Simulation summary

Experimentally, Cu2Sb (P4/nmm) has a formation enthalpy of -0.0396 eV/atom (298 K). Within WC, cuprostibite (Cu$_2$Sb) (remark: doubtful: it includes the strain energy of another functional's geometry) is found to have a formation energy of 0.03 eV/atom. Within DFT-PBEsol, Na$_2$CdSnTe$_4$ (I$\bar{4}$2m, no. 121) is found to have a formation energy of -0.49 eV/atom. A freestanding sheet of CdZnCl$_2$Br$_2$ (Cm, no. 8) (1L) was studied in PBE0@PBE, where its calculated band gap equals 5.54 eV. Within PBE+D3, the (010) surface of Ga2AlAs3 (Imm2) (6.1 Å film) is found to have an electron affinity of 4.84 eV. Within HSE06@PBE, a freestanding sheet of Sn$_2$S$_3$Se (Cm, no. 8) (2-layer) (remark: doubtful) is found to have an ionization energy of 6.64 eV. Within MACE-MPA-0 (machine-learned potential), wurtzite H$_4$NF (10$\bar{1}$0) (11.3-Å-thick slab) is found to have a surface energy of 0.29 J/m2. Within DFT-PBEsol, the neutral Cs vacancy (3-fold site) in Cs$_2$Se (Pnma, no. 62) (calculated in a cell of 24 atoms) (remark: doubtful) is found to have a net spin moment of the cell of 0.426 μB and a largest spin moment on one atom of 0.034 μB. Within DFT-PBE, TiRuO$_4$ (010) (Cmmm, no. 65) (13.3-Å-thick slab) is found to have a net magnetic moment of 0.22 μB/atom. Within AM05, Th3Co3Sn2Pb (Amm2) (remark: doubtful: it includes the strain energy of another functional's geometry) is found to have an energy of mixing from ThCoSn and ThCoPb in the P-62m structure of -2.568 meV/atom. Neutral As on the Ga site (site 5 of 7) in Ga$_7$PAs$_4$Sb$_2$ (Cm, no. 8) (42 atoms per supercell, pure elements as reference) was studied in DFT (LDA) (remark: doubtful: it includes the strain energy of another functional's geometry), where its formation energy equals 1.92 eV. A freestanding sheet of Sn$_2$SSe$_3$ (P2$_1$/m, no. 11) (1L) was studied in r²SCAN+D3(BJ), where its formation energy equals -0.39 eV/atom. Neutral interstitial Ti in HfTiS$_2$Se$_2$ (P2/m, no. 10) (calculated in a cell of 24 atoms) was studied in DFT (LDA), where its density of states within about 0.4 eV of the Fermi level equals 0.449 states/eV per atom. WGeSi (100) (I4mm, no. 107) (4.9-Å-thick slab) was studied in PET-OMAD-S (machine-learned potential), where its surface energy equals 2.31 J/m2. Measurements on bulk SiO2 (P42/mnm) find an optical gap of 8.75 eV (single crystal, 290 K, optical absorption threshold). alpha-cristobalite SiO$_2$ (100) (7.6-Å-thick slab) was studied in DFT-HSE06, where its calculated smallest direct gap equals 7.441 eV. Within DFT-PBEsol, ScGaN2 (Cm) is found to have a volume of 12.4 Å³/atom. Within DFT-PBE, AgCuBr2 (R3m) is found to have a bulk modulus of 33 GPa.